First-principles data

formula, space group, case, theory, calculated band gap [eV], experiment
hcp rhenium(11-20) surface, P63/mmc, 9.7 Å thick, DFT (LDA), 0.00, "bulk Re (P63/mmc): band gap = 0 eV (a metal, no gap)"
Al3GaTe2Se2, -, 2D slab, PBE0@PBE, 2.91, -
Ga2AlAs3(11-20) surface, P3m1, 4.1 Å thick, HSE06@PBE, 2.40, -
MoSeTe, P-3m1, "2D slab, 2-layer stack", HSE06@PBE, 1.16, -
wurtzite ZnS, P63mc, "(11-20) surface, 5.7 Å film", HSE06@PBE, 3.99, "bulk ZnS (2H, P63mc): band gap = 3.91 eV (2 K, gap at Gamma)"
GeSiO4(100) surface, Cmmm, 9.2 Å thick, WC, 2.17, -
wurtzite ZnO, P63mc, "(10-10) surface, 11.2 Å film", DFT-PBEsol, 0.86, "bulk ZnO (P63mc): band gap = 3.37 eV (powder, 10 K, photoluminescence)"
GaAl2PAs2, Imm2, -, DFT (LDA), 1.35, -
BiSbTe3, R3m, "2D slab, 2-layer stack", PBE+D3, 0.46, -
rhombohedral germanium selenide, R3m, "2D slab, 2-layer stack", HSE06@PBE, 1.50, "GeSe (Pnma): band gap = 1.26 eV (nanostructure, 4 layers, diffuse reflectance)"
Bi2InSbS2Te4, Pm, "2D slab, 1 ML", DFT (LDA), 0.70, -
D023 zirconium trialuminide(100) surface, I4/mmm, 4.0 Å thick, MS2, 0.00, "bulk ZrAl3 (tetragonal, I4/mmm): band gap = 0 eV (a metal, no gap)"
CsLiTeO4(100) surface, I-4, 15.1 Å thick, HSE06@PBE, 4.41, -
HZO, P21, -, HSE06@PBE, 6.05, -
CrPt3Se8, P2/m, "2D slab, 2-layer stack", DFT-HSE06, 0.00, -
Sb2POCl(100) surface, P4/nmm, 3.9 Å thick, DFT-PBEsol, 0.74, -
sodium sulfide(001) surface, Pnma, 16.6 Å thick, DFT-r2SCAN, 2.49, -
Hf2ZrS4Se2, C2/m, -, HSE06@PBE, 1.63, -
Sn2TeS2Se, Cm, -, vdW-DF-cx, 0.00, -
CoAgAs2(11-20) surface, P-3m1, 3.8 Å thick, DFT-PBE, 0.00, -
γ′-TiCo3(111) surface, -, 10.2 Å thick, DFT-PBEsol, 0.00, -
ZrTiO4, C2/m, "(100) surface, 18.2 Å film", DFT (LDA), 3.22, "bulk ZrTiO4 (alloy, Pbcn): band gap = 3.65 eV (diffuse reflectance at room temperature)"
SnSi2O6, C2, -, HSE06@PBE, 5.06, -
ZnPb, Pm-3m, -, RPBE, 0.00, -
4H diamond (carbon), -, "(0001) surface plane, slab thickness 16.5 Å, H-passivated", GLLB-SC, 5.84, "bulk C (diamond, Fd-3m): band gap = 5.47 eV"
3R-niobium disulfide, -, "2D slab, 2-layer stack", rVV10, 0.00, "bulk NbS2 (P63/mmc): band gap = 0 eV (a metal, no gap)"
Li2CdCl4, Fd-3m, -, HSE06+D3(BJ), 5.22, -
nickel monosilicide(001) surface, Pmmn, 14.0 Å thick, rVV10, 0.00, "bulk NiSi (Pnma): band gap = 0 eV (metallic, no gap)"
AsPS3, P21/c, -, DFT (LDA), 1.49, -
Sr2HfZrO6, P4/mbm, -, PBEsol+U, 3.90, -
WMo2C3, P-6m2, "(11-20) surface, 7.2 Å film", r2SCAN+SOC, 0.00, -
zinc-blende GaP, F-43m, "(110) surface, 15.6 Å film", HSE06@PBE, 1.83, bulk GaP (F-43m): band gap = 2.26 eV (approximate)